First-principles data

[rVV10] hexagonal WNbSe2Te2 (P-6m2), neutral tellurium-on-selenium antisite, 24-atom cell (remark: doubtful): DOS within ~0.4 eV of EF = 0.501 states/eV per atom
[PBEsol] Ga2AlAs2Sb (P3m1), (11-20) surface, 6.2 Å film: specific surface energy = 0.67 J/m²
[PW91] Li2AgP (P63/mmc), (0001) surface, 3.8 Å film (remark: doubtful): electron work function = 1.99 eV
[PBE] trigonal AlNbTiC (P-3m1), neutral carbon-on-aluminum antisite, 32-atom cell: average outward displacement of the defect's nearest neighbors = -0.005 angstrom, largest displacement magnitude among host-lattice atoms = 0.115 angstrom
[PBEsol] Sn2GeS2Se4, ultrathin sheet (remark: doubtful): VBM depth below vacuum = 5.74 eV
[PET-OMat-S (machine-learned potential)] Sn2CGe (R3m): GH = 29.49 GPa, polycrystalline Young's modulus (Hill) = 76.30 GPa, elastic stiffness constant C11 = 95.64 GPa, elastic stiffness constant C12 = 42.08 GPa, elastic stiffness constant C13 = 39.52 GPa, elastic stiffness constant C33 = 124.3 GPa
[PBEsol] hexagonal Os4ScLu (P6_3mc): volume = 16.7 Å³/atom
[SCAN] orthorhombic Si6C5Ge (Pmm2): DOS within ~0.4 eV of EF = 0.074 states/eV per atom
[r²SCAN] hexagonal NbZrN2 (P-6m2), neutral nitrogen self-interstitial, 36-atom cell, from the pure elements (remark: doubtful: it includes the strain energy of another functional's geometry): formation energy = 3.86 eV
[r²SCAN] cubic SnMg2, (111) facet, 15.6 Å film (remark: doubtful: it includes the strain energy of another functional's geometry): specific surface energy = 0.52 J/m²
[optB86b-vdW] monoclinic CoIrGeSi (P2_1), (001) facet, 14.1 Å film: DOS within ~0.2 eV of EF = 0.649 states/eV per atom
[PET-OMat-S (machine-learned potential)] tetragonal CdBaSbF (P4/nmm): volume = 26.8 Å³/atom [experiment: volume 25.53 Å³/atom (200 K, diffraction)]